crystal	symmetry	system	lab value	theory	result
LuFe2HfO6	Pc	-	-	r²SCAN+U	highest magnetic moment on any atom 3.94 μ_B; μ0M 0.00 T; energy change from FM to the most stable non-FM ordering -81.4 meV per magnetic atom
Na2CoO3	C2/m	double counting: following, kelvin: 600	-	PBEsol+DMFT at 600 K, paramagnetic	computed paramagnetic-phase band gap from dynamical mean-field theory 0.0 eV; mass enhancement m*/m from DFT+DMFT 3.3; DMFT Sommerfeld coefficient per mole of formula units 39.9 mJ/(mol K²); largest dynamically screened local magnetic moment along a single axis in the paramagnetic phase (DMFT) 0.9 μ_B; largest instantaneous local magnetic moment along one axis from DMFT 1.57 μ_B
SiPN3	Cc	-	-	r²SCAN+rVV10	heat of formation -0.87 eV per atom
Rb6(O2)Br4	C2/c	-	-	r²SCAN+rVV10	ρ 3.54 g cm⁻³; atomization energy per atom 3.09 eV per atom
Cs2TcF6	P-3m1	-	-	r2SCAN	ρ 4.68 g cm⁻³; atomization energy per atom 4.32 eV per atom
cubic perovskite CsYbF3	Pm-3m	-	-	PBE0	volume 20.1 Å^3/atom
Rb2Au2ZnAs2	C2/m	start: HSE06	-	G₀W₀@HSE06	min. Eg^dir (G0W0, HSE06 start) 3.01 eV; smallest vertical gap relative to the band gap Eg, both from HSE06-based G₀W₀ 0.02 eV
ZrSnF6	Fm-3m	-	ZrSnF6 (P2/c): volume = 13.83 Å³/atom (295 K, diffraction)	r2SCAN	volume 21.5 Å^3/atom